formula; symmetry; system; method; remark; result; measured
In4Sn; C2/m; +1.5% biaxial strain in the (001) plane; GGA-PBE; doubtful; energy difference ΔE with respect to the unstrained lattice 1.959 meV atom⁻¹; -
Nb2O5 (niobium oxide); Pmmn, orthorhombic; (010) plane strained biaxially by +2.25%; r2SCAN+rVV10; -; calculated smallest direct gap 3.440 eV; unstrained Nb2O5 (orthorhombic T-phase, Pbam): band gap = 3.42 eV (powder, UV-vis spectroscopy)
BaNi2P2 (barium nickel phosphide); I4/mmm, tetragonal; (001) plane strained biaxially by -1%; GGA-PBE; -; out-of-plane strain ε⊥ for the (001) orientation 1.160 %; -
intermetallic Ti2VPt; Fm-3m, cubic; -; LDA (VWN); -; "N(E) within ~0.2 eV of EF 1.114 states/eV per atom; mean magnitude of the group velocity on the Fermi surface 2.315 10⁵ m/s; maximum spin magnetic moment on a single atom 0.001 μ_B"; -
ZrHf2Se4Te2; C2/m, monoclinic; +4.5% (100) biaxial strain, out-of-plane dimension fixed; PBE+D3(BJ); -; "energy difference ΔE with respect to the unstrained lattice 24.64 meV atom⁻¹; mean in-plane stress (negative in compression) 3.211 GPa"; -
InScZnO4; R3m; -3% uniaxial strain along [1-100]; GGA-PBEsol; -; calculated band gap 1.7 eV; -
face-centered cubic Ni; -; non-spin-polarized; r²SCAN; doubtful: the average over energy may be far from the value at the Fermi level itself, and can even change the other way; N(E) within ~0.4 eV of EF 2.051 states/eV per atom; -
intermetallic Co3Pt2Ni3; P-4m2, tetragonal; (001) plane strained biaxially by -1.6%; rSCAN; doubtful; "energy difference ΔE with respect to the unstrained lattice 5.744 meV atom⁻¹; mean in-plane stress (negative in compression) -4.757 GPa"; -
Al3PAs2; I-4m2, tetragonal; -; GGA-PBEsol; -; static dielectric constant ε0 11; -
CdSnO3 (cadmium tin oxide); R32, rhombohedral; (11-20) plane strained biaxially by +1.5%; MACE-MPA-0+D3(BJ) (machine-learned potential); -; "energy difference ΔE with respect to the unstrained lattice 3.348 meV atom⁻¹; mean in-plane stress (negative in compression) 2.686 GPa"; -
KCd4P3; R-3m; +1.5% biaxial strain in the (0001) plane; PBEsol+D3(BJ); -; "energy difference ΔE with respect to the unstrained lattice 3.839 meV atom⁻¹; mean in-plane stress (negative in compression) 1.713 GPa"; -
Pb2BiTaO6 (lead bismuth tantalum oxide); P4/mmm, tetragonal; at 3 GPa; SevenNet-0 (machine-learned potential); -; atomic volume 15 A^3/atom; -
PtSSe; -; freestanding sheet; GGA-PBE; -; "a 3.657 Å; b 6.339 Å; mean nearest-neighbour (NN) spacing 2.443 Å; thickness d from the bottommost to the topmost atom 2.637 Å"; -
SrPbTi2O6; P4/mmm; -2% biaxial strain in the (001) plane; r²SCAN; -; atomic volume 12 A^3/atom; -
ordered Sn0.5Si0.25Ge0.25O2; Pmmm, orthorhombic; (001) plane strained biaxially by +2%; GGA-PBEsol; -; calculated band gap 0.7 eV; -
ordered GaP0.25As0.75; Pmm2, orthorhombic; -; GFN1-xTB (tight binding); without LO-TO splitting; top zone-centre optical mode 304 cm⁻¹; -